Q: What does HSE06@PBE give for MgCdZnTe3 (P3m1)?
A: The theoretical band gap is 1.69 eV.

Q: What does PBE give for LaGaO3 (I4/mcm) (same cell size and shape as LaAlO3)?
A: The theoretical min. direct gap is 3.756 eV.
When unstrained LaGaO3 (orthorhombic perovskite, Pnma) is measured, the band gap is 4.4 eV.

Q: What does LDA give for W (Fm-3m)?
A: The electronic DOS in a window of about ±0.2 eV centered on the Fermi energy is 1.306 states/eV per atom.

Q: What does PET-OMAD-S (machine-learned potential) give for Ge3Si3N8 (Imm2) (uniaxially strained by +1.5% along [100])?
A: The total energy per atom referenced to zero strain is 3.218 meV atom⁻¹ and the σ (uniaxial, tension positive) is 7.618 GPa.

Q: What does LDA give for PbZrO3 (Amm2)?
A: The atomic volume is 14.1 Å3/atom.
As measured, PbZrO3 (Amm2) has a volume of 14.36 Å³/atom (diffraction).

Task: estimate the PET-OMat-S (machine-learned potential) result for ScInAl2N4 (Aem2).
Answer: atomic volume 12.8 Å3/atom

Q: What does PET-MAD-S 1.6 (machine-learned potential) give for Li2O (Fm-3m) (biaxially strained by -2% in the (111) plane) (remark: without LO-TO splitting)?
A: The top zone-centre optical mode is 586 1/cm.
When unstrained Li2O (antifluorite, Fm-3m) is measured, the highest zone-centre phonon is 520 cm⁻¹ (powder, Raman spectroscopy).

Task: estimate the PBE result for Ti2MnFe (P4/mmm) (+2.25% biaxial strain in the (001) plane).
Answer: ε_zz (z normal to the (001) plane) -1.222 %

Q: What does PET-OMat-S (machine-learned potential) give for PtCoSi2 (Pmc21) (uniaxially strained by -2.4% along [100])?
A: The atomic volume is 13.4 Å3/atom.

Task: estimate the rev-vdW-DF2 result for Ge2InGaTe5 (P3m1).
Answer: atomic volume 28.3 Å3/atom

Task: estimate the PBE result for HfCu (Pm-3m).
Answer: electronic DOS in a window of about ±0.2 eV centered on the Fermi energy 1.447 states/eV per atom and average band velocity magnitude at E_F 2.628 10⁵ m/s

Q: What does PBE give for WMo3S8 (P-6m2) (biaxially strained by +1% in the (0001) plane) (remark: doubtful)?
A: The electron effective mass is 0.64 m_0.